Computed values

| crystal | space group | system | theory | remark | result | measured |
|---|---|---|---|---|---|---|
| Pb2RuSnO6 | P4/mmm | - | PBE | - | N(E) within ~0.2 eV of EF 0.344 states/eV per atom; spin polarization ratio near the Fermi energy -7.46 %; largest on-site spin moment 1.053 Bohr magnetons | - |
| PdTaNbS6 | - | sheet | r2SCAN | - | N(E) within ~0.2 eV of EF 0.157 states/eV per atom | - |
| rhombohedral HgSnS2 | R-3m | - | PBE | - | N(E) within ~0.2 eV of EF 0.322 states/eV per atom; average vF 5.594 10⁵ m/s | - |
| hexagonal Ni4FeLa | P-6m2 | - | PBEsol | - | N(E) within ~0.2 eV of EF 1.006 states/eV per atom; spin polarization ratio near the Fermi energy -55.88 %; largest on-site spin moment 2.510 Bohr magnetons | Ni4FeLa (alloy, P6/mmm): ordered moment = 2.11 μB (for Fe, 20 K, neutron powder diffraction) |
| tetragonal SnAgIn2 | P4/mmm | - | WC | - | N(E) within ~0.2 eV of EF 0.433 states/eV per atom; average vF 7.964 10⁵ m/s | - |
| Ru (ruthenium metal) | - | [0001]–[1-100] shear strain: +1.12% | PBEsol | - | N(E) within ~0.2 eV of EF 0.775 states/eV per atom; average vF 7.036 10⁵ m/s; energy difference ΔE with respect to the unstrained lattice 1.060 meV atom⁻¹; shearing stress (τ) 2.288 GPa | - |
| CaCu5-type Co5Y | - | - | PBEsol | - | N(E) within ~0.2 eV of EF 1.512 states/eV per atom; spin polarization ratio near the Fermi energy -78.37 %; largest on-site spin moment 1.567 Bohr magnetons | ordered moment = 1.72 μB (for Co, polarized neutron diffraction) |
| hexagonal HgKAs | P6_3mc | lattice fixed to that of KSnAs | AM05 | doubtful | N(E) within ~0.2 eV of EF 0.244 states/eV per atom | - |
| LaPdCdCu | F-43m | - | PBE | - | N(E) within ~0.2 eV of EF 0.539 states/eV per atom; average vF 5.440 10⁵ m/s | - |
| B2 GaCo | Pm-3m | - | RPBE | - | N(E) within ~0.2 eV of EF 0.638 states/eV per atom; average vF 2.479 10⁵ m/s | - |
| full-Heusler MnCo2Sb | - | - | PBE | doubtful | N(E) within ~0.2 eV of EF 0.320 states/eV per atom; spin polarization ratio near the Fermi energy 42.36 % | - |
| 1T-NbSe2 | P-3m1 | -3% biaxial strain in the (0001) plane | PBE+D3(BJ) | - | N(E) within ~0.2 eV of EF 0.517 states/eV per atom; average vF 5.603 10⁵ m/s; energy difference ΔE with respect to the unstrained lattice 21.57 meV atom⁻¹; mean in-plane stress σ∥ (positive = tensile) -5.883 GPa | - |
| tetragonal stannous oxide | - | - | TPSS | - | N(E) within ~0.2 eV of EF 0.034 states/eV per atom | - |
| monoclinic TiNb2HfC4 | C2/m | - | PBEsol | - | N(E) within ~0.2 eV of EF 0.316 states/eV per atom | - |
| monoclinic Bi2SbGaTe6 | Cm | - | LDA | doubtful | N(E) within ~0.2 eV of EF 0.161 states/eV per atom | - |
| L10 titanium aluminide | - | - | LDA | - | N(E) within ~0.2 eV of EF 0.894 states/eV per atom; average vF 3.748 10⁵ m/s | - |
| trigonal Co3Rh2Ru | P3m1 | - | LDA | - | N(E) within ~0.2 eV of EF 1.177 states/eV per atom; spin polarization ratio near the Fermi energy -7.94 %; largest on-site spin moment 1.686 Bohr magnetons | - |
| tetragonal BiY2O2 | I4/mmm | +1.5% equibiaxial strain in (001) | PBEsol | doubtful | N(E) within ~0.2 eV of EF 0.123 states/eV per atom | - |
| cubic Al2Ta | Fm-3m | - | WC | - | N(E) within ~0.2 eV of EF 1.082 states/eV per atom; average vF 3.585 10⁵ m/s | - |
| Fe2RhNi | P4/mmm | +1.5% uniaxial strain along [001], other dimensions held | PBE | - | N(E) within ~0.2 eV of EF 1.087 states/eV per atom; spin polarization ratio near the Fermi energy -75.16 %; largest on-site spin moment 3.184 Bohr magnetons; energy difference ΔE with respect to the unstrained lattice 2.287 meV atom⁻¹; uniaxial normal stress (compression negative) 3.931 GPa | - |
| trigonal Al2B2N3Sb | P3m1 | pressurized to 5 GPa | RPBE | - | N(E) within ~0.2 eV of EF 0.181 states/eV per atom | - |
| tetragonal Co2TaCu | P4/mmm | lattice fixed to that of TiTaCo2 | PBE | - | N(E) within ~0.2 eV of EF 1.174 states/eV per atom; average vF 2.587 10⁵ m/s; spin polarization ratio near the Fermi energy -5.28 %; largest on-site spin moment 0.290 Bohr magnetons; Drude plasma energy ħω_p averaged over directions 4.589 eV; ab-plane unscreened plasma frequency 4.393 eV | - |
| cubic calcium ruthenium trioxide | Pm-3m | - | RPBE | - | N(E) within ~0.2 eV of EF 0.400 states/eV per atom; spin polarization ratio near the Fermi energy -11.57 %; largest on-site spin moment 1.351 Bohr magnetons | - |
| diamond-cubic tin | - | +0.5% equibiaxial strain in (111) | LDA | - | N(E) within ~0.2 eV of EF 0.068 states/eV per atom; energy difference ΔE with respect to the unstrained lattice 0.391 meV atom⁻¹; mean in-plane stress σ∥ (positive = tensile) 0.407 GPa | - |